Computed values

Calculations on tetragonal Mg4IrAu3 [P4/mmm, no. 123] with r2SCAN yield a volume of 17 Å³ per atom. Calculations on tetragonal Ti2ZnSb3 [P-4m2, no. 115] with r2SCAN yield a volume of 20 Å³ per atom. With r2SCAN+rVV10, we obtain for rhombohedral KLi2AsBr6 [R-3, no. 148] a volume of 30 Å³ per atom. With r2SCAN, we obtain for SrMn2S4 [Fdd2] a volume of 22 Å³ per atom. With r2SCAN+rVV10, we obtain for monoclinic Na2O2·8H2O [C2/c, no. 15] a volume of 8 Å³ per atom. Calculations on monoclinic Ba6AsS3Br2 [C2/m, no. 12] with r2SCAN+rVV10 yield a volume of 34 Å³ per atom. With r2SCAN, we obtain for orthorhombic RbTaMoO6 [Imma, no. 74] a volume of 15 Å³ per atom. Calculations on rhombohedral RbGa7 [R-3m, no. 166] with r2SCAN yield a volume of 22 Å³ per atom. Experiment gives RbGa7 (R-3m) a volume of 22.46 Å³/atom (diffraction). With r2SCAN, we obtain for SrCuOsO5 [C2/c] a volume of 13 Å³ per atom. With r2SCAN, we obtain for Ta2WMn [Pmma] a volume of 16 Å³ per atom. With r2SCAN+rVV10, we obtain for monoclinic K2Li2ThTe4 [C2/m, no. 12] a volume of 33 Å³ per atom. With r2SCAN, we obtain for orthorhombic Tl2CeF6 [Immm, no. 71] a volume of 19 Å³ per atom. With r2SCAN, we obtain for rhombohedral Sr2Mg2Ag15 [R-3m, no. 166] a volume of 20 Å³ per atom. Calculations on C18H12Br5Fe2N6S6 [R3] with r2SCAN+rVV10 yield a volume of 15 Å³ per atom. With r2SCAN, we obtain for orthorhombic Mg6RhAg5 [Immm, no. 71] a volume of 17 Å³ per atom. With r2SCAN, we obtain for monoclinic RbZn(HSeO3)2Br [P2/c, no. 13] a volume of 16 Å³ per atom. With r2SCAN, we obtain for cubic Sc4Ir7Ge6 [Im-3m, no. 229] a volume of 16 Å³ per atom. With r2SCAN, we obtain for La2Pt4AgSn3 [P-4m2] a volume of 22 Å³ per atom. Calculations on monoclinic Cr3(P2O7)2 [P2_1/c, no. 14] with r2SCAN+U yield a volume of 12 Å³ per atom. With r2SCAN, we obtain for tetragonal RbKNpO4 [I4mm, no. 107] a volume of 18 Å³ per atom. Calculations on CoNi5 [Cmmm] with r2SCAN yield a volume of 11 Å³ per atom. With r2SCAN, we obtain for hexagonal Sc3Rh2PtGa3 [P-62m, no. 189] a volume of 17 Å³ per atom. Calculations on tetragonal AgSbF4 [I4_1md, no. 109] with r2SCAN yield a volume of 18 Å³ per atom. Calculations on tetragonal La2Ag [I4/mcm, no. 140] with r2SCAN yield a volume of 31 Å³ per atom.